formula	symmetry	case	theory	remark	result	experiment
monoclinic Cr3FeCo4	P2_1/m	-	MEAM (force field)	-	bulk modulus 191 GPa	-
rhombohedral LaGaO3	R-3c	at 3 GPa	MS1	-	volume 11.7 Å³/atom	LaGaO3 (R-3c) at ambient pressure: volume 11.91 Å³/atom (diffraction)
tetragonal VRh8	I4/mmm	at 3 GPa	HISS	-	computed band gap 0.00 eV	-
tetragonal Sr2Lu2O5	P4/mmm	-	r2SCAN	-	volume 16.0 Å³/atom	-
rock-salt YN	Fm-3m	+2% uniaxial strain along [001], other dimensions held	PBEsol	-	energy relative to the unstrained cell 5.686 meV/atom; uniaxial stress, positive in tension 6.171 GPa	-
rhombohedral Ca4Ni4Si3Ge	R3	+4.5% biaxial strain in the (0001) plane	HISS	-	computed band gap 0.00 eV	-
triclinic C10H6Cl2N2S2	P-1	at 1 GPa	PBEsol+D3(BJ)	-	volume 10.9 Å³/atom	C10H6Cl2N2S2 (P-1) at ambient pressure: volume 12.72 Å³/atom (153 K, diffraction)
monoclinic HfSSe	C2/m	at 6 GPa	B1WC	-	computed band gap 0.82 eV	-
hexagonal Os2B3	P6_3/mmc	-	MACE-MPA-0 (machine-learned potential)	-	bulk modulus 315 GPa	bulk modulus 396 GPa (equation of state)
hexagonal C3Si3N8	P-6	-	PBEsol	-	bulk modulus 273 GPa	-
cubic krypton	Fm-3m	at 3 GPa	HSE06+D3	-	computed band gap 8.94 eV	Kr (solid) at ambient pressure: band gap 11.6 eV (between occupied and unoccupied single-particle bands)
trigonal Co5Ge	P-3m1	at 10 GPa	HSE06	-	volume 11.3 Å³/atom	-
C18H10Cl2N2O4	P21/c	-	r²SCAN+D3(BJ)	-	volume 10.0 Å³/atom	volume 10.73 Å³/atom (305 K, diffraction)
Ta9Cu	Cmmm	at 4.5 GPa	PBEsol	-	volume 16.8 Å³/atom	-
orthorhombic CaCu3PdZn2	Fmm2	-0.8% biaxial strain in the (001) plane	SevenNet-0 (machine-learned potential)	-	volume 15.6 Å³/atom	-
IrCoPbO6	P-31m	-	mBEEF	-	computed band gap 0.00 eV	-
monoclinic InGeS3	C2/m	-	r²SCAN+D3(BJ)	doubtful	hole mass (harmonic mean over directions) 0.853 m_e	-
trigonal Ca2AsI	P3m1	+2.25% shear strain between [0001] and [1-100]	PBEsol+D3(BJ)+SOC	doubtful	electron effective mass 0.75 m_e	-
trigonal TaTi5C4	P3m1	-	AM05	-	density of states within about 0.2 eV of the Fermi level 0.552 states/eV per atom; spin polarisation near the Fermi level 8.99 %; largest spin moment on one atom 0.134 μB	-
Zn2PN3	Cmc21	+1.2% uniaxial strain along [100]	r2SCAN	-	hole mass (harmonic mean over directions) 0.851 m_e; energy relative to the unstrained cell 1.273 meV/atom; uniaxial stress, positive in tension 3.383 GPa	-
trigonal Ag2InGaO4	P-3m1	-	r²SCAN+D4	-	volume 13.2 Å³/atom	-
CrB-type scandium monosilicide	-	at 2 GPa	vdW-DF	-	volume 18.4 Å³/atom	-
W2Fe6SiGe3	I4mm	+2.4% biaxial strain in the (001) plane, other dimensions held	PBEsol	-	density of states within about 0.4 eV of the Fermi level 0.725 states/eV per atom; energy relative to the unstrained cell 23.20 meV/atom; mean in-plane stress, positive in tension 12.58 GPa	-
triclinic NbPtS2TeSe	P1	-	r²SCAN+D3(BJ)	-	lattice constant a 6.869 Å; lattice constant b 7.095 Å; lattice constant c 7.104 Å; density 7.054 g/cm³; mean distance to the nearest neighbour 2.464 Å	-
Hg2Tl4SeO	P2/m	-	SG4	-	shear modulus (Hill average) 6.37 GPa; Young's modulus (Hill average) 17.14 GPa; Poisson's ratio (Hill average) 0.346; longitudinal speed of sound in a polycrystal 1.641 km/s; transverse speed of sound in a polycrystal 0.796 km/s; elastic Debye temperature 88.64 K	-
monoclinic Ba2Zn2In	C2/c	-	PBEsol	-	lowest optical phonon at the zone centre (negative if imaginary) 31.94 cm⁻¹	-
rock-salt lead sulfide	-	+0.5% biaxial strain in the (110) plane	GW (G0W0@PBE)	-	computed smallest direct gap 0.781 eV	unstrained PbS (rocksalt, Fm-3m): smallest direct gap 0.41 eV (300 K, direct)
defect chalcopyrite mercury gallium selenide	-	+3% uniaxial strain along [001]	AM05	-	hole mass (harmonic mean over directions) 0.244 m_e	-
hexagonal Y3Au2Ag3	P-62m	-	MS-PBEl	-	density of states within about 0.2 eV of the Fermi level 0.554 states/eV per atom	-
tetragonal Al2SnSe	I-42d	at 4 GPa	WC	-	volume 24.9 Å³/atom	-
TaNb4Ru5	P2/m	-	PBEsol	-	formation energy -0.26 eV/atom	-
tetragonal LaY3Ag4O4	I4mm	-1% biaxial strain in the (100) plane	PBEsol	-	volume 18.2 Å³/atom	-